- Sr2CoO3Cl (I4mm): r²SCAN+U site magnetic moment (max.) 2.71 Bohr magnetons, saturation magnetization 0.00 T, lowest energy among non-FM spin configurations, referenced to FM -222 meV per magnetic atom [expt.: Sr2CoO3Cl (P4/nmm): ordered moment = 2.82 μB (for Co, at 3 K, by neutron diffraction, on a powder)]
- LiMnCrS4 (Imma): DFT-PBE site magnetic moment (max.) 2.93 Bohr magnetons, saturation magnetization 0.56 T, spin polarization ratio at the Fermi energy (absolute value) 28 %, lowest energy among non-FM spin configurations, referenced to FM 2 meV per magnetic atom
- Na2Mn3O6 (C2/m): r²SCAN+U (remark: the magnetic order is undecided) site magnetic moment (max.) 4.10 Bohr magnetons, saturation magnetization 0.00 T, lowest energy among non-FM spin configurations, referenced to FM -34 meV per magnetic atom
- Ni2Fe3F12 (P2): r²SCAN+U site magnetic moment (max.) 4.01 Bohr magnetons, saturation magnetization 0.59 T, lowest energy among non-FM spin configurations, referenced to FM -50 meV per magnetic atom
- KMnCl3 (P6_322): r²SCAN+U site magnetic moment (max.) 4.50 Bohr magnetons, saturation magnetization 0.00 T, lowest energy among non-FM spin configurations, referenced to FM -17 meV per magnetic atom [expt.: KMnCl3 (orthorhombic, Pnma): ordered moment = 3.78 μB (for Mn, 1.4 K)]
- GdYSc2O6 (Pmc2_1): DFT-PBE site magnetic moment (max.) 6.78 Bohr magnetons, saturation magnetization 0.00 T, lowest energy among non-FM spin configurations, referenced to FM -2 meV per magnetic atom
- WFe3Co2Al4 (P4/nmm): DFT-r2SCAN site magnetic moment (max.) 0.51 Bohr magnetons, saturation magnetization 0.00 T, spin polarization ratio at the Fermi energy (absolute value) 0.0 %, lowest energy among non-FM spin configurations, referenced to FM -14.3 meV per magnetic atom
- CaFeO3 (R-3c): r²SCAN+U site magnetic moment (max.) 3.48 Bohr magnetons, saturation magnetization 0.87 T, spin polarization ratio at the Fermi energy (absolute value) 100 %, lowest energy among non-FM spin configurations, referenced to FM 11 meV per magnetic atom [expt.: CaFeO3 (Pnma): ordered moment = 3.5 μB (for Fe, the larger of two Fe moments, in a spiral model, at 15 K, by neutron diffraction, on a powder)]
- post-perovskite CaRhO3: r²SCANh site magnetic moment (max.) 0.51 Bohr magnetons, saturation magnetization 0.00 T
- ordered U2Zr0.5Ti0.5 (Pmmm): DFT-r2SCAN site magnetic moment (max.) 0.56 Bohr magnetons, saturation magnetization 0.00 T, spin polarization ratio at the Fermi energy (absolute value) 0.0 %, lowest energy among non-FM spin configurations, referenced to FM -5 meV per magnetic atom
- Co2Pd2Au (C2/m): DFT-PBE site magnetic moment (max.) 1.98 Bohr magnetons, saturation magnetization 0.70 T, spin polarization ratio at the Fermi energy (absolute value) 65 %, lowest energy among non-FM spin configurations, referenced to FM 85 meV per magnetic atom
- Mn3O4 (Pbam): r²SCAN+U site magnetic moment (max.) 4.13 Bohr magnetons, saturation magnetization 0.00 T, lowest energy among non-FM spin configurations, referenced to FM -27 meV per magnetic atom [expt.: Mn3O4 (I41/amd): ordered moment = 4.2 μB (give or take 0.1, for Mn²⁺ on the tetrahedral site, the largest, at 10 K, by neutron diffraction, on a powder of the natural mineral); Mn3O4 (body-centred tetragonal, I41/amd): saturation magnetisation = 0.274 T (0 K)]